DFT results

tetragonal SrTiO$_3$, (100) slab, 8.2-Å-thick slab; DFT-r2SCAN; EA: 3.57 eV; vs measured: SrTiO3 (perovskite, Pm-3m): electron affinity = 4.1 eV
Hf2CN (space group R-3m), Ti substituting for Hf, 7.14% Ti; rSCAN; average DOS within approximately ±0.4 eV of the Fermi level: 0.219 states/eV per atom
HfPdSi (space group Pnma, No. 62); PET-OMAD-S (machine-learned potential); atomic volume: 15.8 Å³ per atom; vs measured: volume = 16.05 Å³/atom (diffraction)
ordered Ge$_{0.75}$Si$_{0.25}$ (space group P-4m2, No. 115), Al substitutional on Ge ($\mathrm{Al_{Ge}}$) (next to 4 Ge), sublattice concentration 1/24; DFT-PBEsol; calculated E$_{LUMO}$ − E$_{HOMO}$: 0.000 eV
ordered Sb$_2$Se$_{1.5}$Te$_{1.5}$ (space group Cm, No. 8), freestanding sheet, 2-layer slab; r²SCAN+D3(BJ); mean nearest-neighbour distance: 2.911 angstrom; thickness between the outermost atoms: 17.23 angstrom; average layer spacing d$_{avg}$: 10.10 angstrom
GeAsSe, neutral Ge vacancy (site 2 of 2) in a sheet, 24-atom cell, from the pure elements; DFT-PBE; E$_f$: 2.27 eV
CdI2-type HfS$_2$, freestanding sheet, number of layers: 1; optB86b-vdW; EA: 5.27 eV
ordered Cd$_{0.4}$Hg$_{0.4}$Zn$_{0.2}$S (space group Imm2, No. 44), (100) slab, 6.1-Å-thick slab; PET-OMat-S (machine-learned potential); surface formation energy: 0.31 J/m^2
AgCu$_2$ (space group P-3m1, No. 164), (10-10) slab, 4.7-Å-thick slab; DFT-r2SCAN; surface formation energy: 1.32 J/m^2
orthorhombic PtSi; DFT-r2SCAN; ΔH$_f$: -0.69 eV/atom; vs measured: formation enthalpy = -120 kJ/mol (298.15 K)
β-InSe, freestanding sheet, 3-layer slab; HSE06@PBE; calculated band gap E$_g$: 1.35 eV; vs measured: bulk InSe (P63/mmc): band gap = 1.34 eV (12 K, photoluminescence)
orthorhombic V$_2$O$_5$ (space group Pmmn, No. 59), (010) slab, 5.8-Å-thick slab; DFT-HSE06; calculated band gap E$_g$: 2.94 eV; vs measured: bulk V2O5 (layered bulk V2O5, Pmmn): optical gap = 2.35 eV (optical measurement from earlier literature)